Simulation summary

## orthorhombic MgSiN2 in #33, +2.4% biaxial strain in the (010) plane
GGA-PBEsol results
static dielectric constant: 9
expt.: unstrained MgSiN2 (Pna21): static permittivity 9.5 (powder)

## ordered Sc0.5Ga0.25Al0.25N in #123
GGA-PBEsol results
remark: doubtful
static dielectric constant: 92

## InAl5N6 in #156, at 5 GPa
GGA-PBEsol results
static dielectric constant: 9

## Zn2SSe in P3m1, -1.2% biaxial strain in the (0001) plane
GGA-PBEsol results
static dielectric constant: 9

## SnPtS4 in C2/m, +1.5% biaxial strain in the (001) plane
PBE+D3(BJ) results
remark: doubtful
static dielectric constant: 15

## Nb2O5 in #55, +0.5% uniaxial strain along [010]
GGA-PBEsol results
static dielectric constant: 19
expt.: unstrained Nb2O5 (amorphous): static permittivity 41.4 (ac value)

## alpha-quartz SiO2 in P3221
GGA-PBE results
static dielectric constant: 5
expt.: static permittivity 4.49 (quartz, 293 K)

## 3R-MoS2, -3% biaxial strain in the (0001) plane
PBE+D3(BJ) results
static dielectric constant: 13
expt.: unstrained MoS2 (2H, P63/mmc): static permittivity 15.4 (in the basal plane, infrared reflectivity)

## Rb3Cl2Br in #187
GGA-PBE results
static dielectric constant: 6

## YScInN3 in #107, -1% biaxial strain in the (100) plane
GGA-PBE results
remark: doubtful
static dielectric constant: 107

## GeSiO4 in P2, -1% uniaxial strain along [001]
GGA-PBEsol results
static dielectric constant: 6

## ordered Mg0.5Zn0.5O in #156, +3% uniaxial strain along [0001], other dimensions held
GGA-PBEsol results
static dielectric constant: 8

## 4H-ZnS
GGA-PBEsol results
static dielectric constant: 9
expt.: ZnS (F-43m): static permittivity 8.9 (300 K, oscillator fit to infrared reflectivity)

## CsRbO in #216, -1% biaxial strain in the (001) plane
GGA-PBEsol results
static dielectric constant: 12

## antifluorite K2O in #225, +1.6% uniaxial strain along [111]
GGA-PBEsol results
static dielectric constant: 9
expt.: unstrained K2O (Fm-3m): static permittivity 16 (at 450 MHz)

## Al5GaN6 in #157, -4.5% uniaxial strain along [0001]
GGA-PBEsol results
static dielectric constant: 9

## B1 CsI
GGA-PBEsol results
static dielectric constant: 6
expt.: CsI (Pm-3m): static permittivity 6.59

## rutile HfO2 in P42/mnm
DFT-LDA results
static dielectric constant: 25
expt.: HfO2 (phase not stated): static permittivity 25 (gate dielectric)

## ScBi2GaO6 in R-3, on the lattice of ScBi2AlO6
GGA-PBEsol results
static dielectric constant: 55

## InP
DFT-LDA results
remark: doubtful
static dielectric constant: 15
expt.: static permittivity 12.4 (zincblende, 298 K)

## Sc2InN3 in #71, -2.4% uniaxial strain along [100]
GGA-PBE results
static dielectric constant: 48

## Ga2AlPAs2 in #156, -0.5% biaxial strain in the (0001) plane
GGA-PBE results
remark: doubtful
static dielectric constant: 14

## wurtzite AlSb in P63mc
GGA-PBE results
remark: doubtful
static dielectric constant: 13
expt.: AlSb (F-43m): static permittivity 11 (300 K)

## MgGeN2 in #156
r2SCAN meta-GGA results
remark: doubtful
static dielectric constant: 10

## GaY2N3 in P3m1
GGA-PBEsol results
static dielectric constant: 14

## ZrGeO4 in #65
GGA-PBEsol results
static dielectric constant: 24

## Li2TaNbS6 in R3, -2% biaxial strain in the (0001) plane
GGA-PBE results
remark: doubtful
static dielectric constant: 77

## alpha-CsCl in #221, -0.75% biaxial strain in the (110) plane
GGA-PBE results
static dielectric constant: 10
expt.: unstrained CsCl (Pm-3m): static permittivity 7.2 (infrared reflectivity oscillator fit)

## ordered W0.5Mo0.5SSe in #156, -4.5% biaxial strain in the (0001) plane
PBE+D3(BJ) results
static dielectric constant: 14

## ZnAl2HfO6 in #164
PBE+D3(BJ) results
remark: doubtful
static dielectric constant: 13

## ordered AlP0.75As0.25 in #38
GGA-PBE results
static dielectric constant: 11

## anatase TiO2 in #141
r2SCAN meta-GGA results
static dielectric constant: 47
expt.: static permittivity 31 (anatase, 298 K, at 1 MHz)